DFT results

DFT-LDA predicts that monoclinic Ca<sub>3</sub>CoC<sub>4</sub> in C2/m, No. 12 (remark: without LO-TO splitting) has a highest zone-center phonon frequency of 1668 cm-1. DFT (PBEsol) gives monoclinic Rb<sub>2</sub>TiCl<sub>2</sub>I<sub>4</sub> in C2/m, No. 12 a transverse speed of sound in a polycrystal of 1.159 km/s and an elastic Debye temperature of 118.0 K. PET-MAD-S 1.6 (machine-learned potential) predicts that rhombohedral Ti<sub>3</sub>Nb<sub>3</sub>Au<sub>2</sub> in R32, No. 155 has a bulk modulus of 157 GPa. PET-MAD-S 1.6 (machine-learned potential) gives rhombohedral GaAl<sub>3</sub>P<sub>2</sub>Sb<sub>2</sub> in R3m, No. 160 a shear modulus (Hill average) of 34.31 GPa, a Young's modulus (Hill average) of 86.75 GPa, an elastic constant C11 of 108.7 GPa, an elastic constant C12 of 37.39 GPa, an elastic constant C13 of 32.78 GPa and an elastic constant C33 of 129.2 GPa. DFT (PBEsol) predicts that orthorhombic Al<sub>5</sub>Si in Cmmm, No. 65 has a lowest optical phonon at the zone centre (negative if imaginary) of 127.1 cm⁻¹. r2SCAN meta-GGA gives LiCuSc2S4 in I-42m (on the lattice of LiCuSc2Se4) (remark: without LO-TO splitting) a highest zone-center phonon frequency of 304 cm-1. HISS gives Si5C3Ge2 in I-4m2 (-1.6% biaxial strain in the (001) plane) a volume of 13.5 Å³/atom. HSE06+D3(BJ) predicts that monoclinic HfZrS<sub>2</sub>Te<sub>2</sub> in Cm, No. 8 (remark: doubtful: the gap is so narrow that the bands may be crossed or inverted) has a theoretical band gap of 0.06 eV. AM05 gives Ba4Sb3AsO14 in C2/m (remark: doubtful: it includes the strain energy of another functional's geometry) an energy of mixing from Ba2Sb2O7 and Ba2As2O7 in the Imma structure of -7.174 meV/atom. In experiments on BaTe (Fm-3m), the volume is 42.62 Å³/atom (diffraction). AFQMC predicts that B2 barium telluride has a volume of 37.2 Å³/atom. As measured, NiSi2 (Fm-3m) has a formation enthalpy of -87.7 kJ/mol. HSE06 hybrid DFT gives cubic nickel disilicide in Fm-3m, No. 225 a formation energy of -0.35 eV/atom. DFT (PBEsol) predicts that orthorhombic Zn<sub>2</sub>TiSe<sub>2</sub>S<sub>2</sub> in Fmm2, No. 42 has a lowest optical phonon at the zone centre (negative if imaginary) of 63.07 cm⁻¹. DFT (PBEsol) predicts that rhombohedral Cs<sub>3</sub>Au<sub>3</sub>P<sub>2</sub> in R-3m, No. 166 (+1.5% uniaxial strain along [11-20]) has a volume of 31.1 Å³/atom. In the lab, Li2O (Fm-3m) shows a volume of 8.23 Å³/atom (diffraction). PET-OMat-S (machine-learned potential) predicts that Li2O in Fm-3m has a volume of 8.3 Å³/atom. DFT (PBEsol) gives AgScGeS4 in I-4 a hole mass (harmonic mean over directions) of 1.793 m_e, a shear modulus (Hill average) of 7.77 GPa, a Young's modulus (Hill average) of 21.38 GPa, an elastic constant C11 of 36.69 GPa and an elastic constant C12 of 18.66 GPa. vdW-DF3-opt1 gives orthorhombic Ti<sub>3</sub>Ru<sub>4</sub>Al in Pmmm, No. 47 (remark: doubtful: it includes the strain energy of another functional's geometry) a formation energy of -0.78 eV/atom.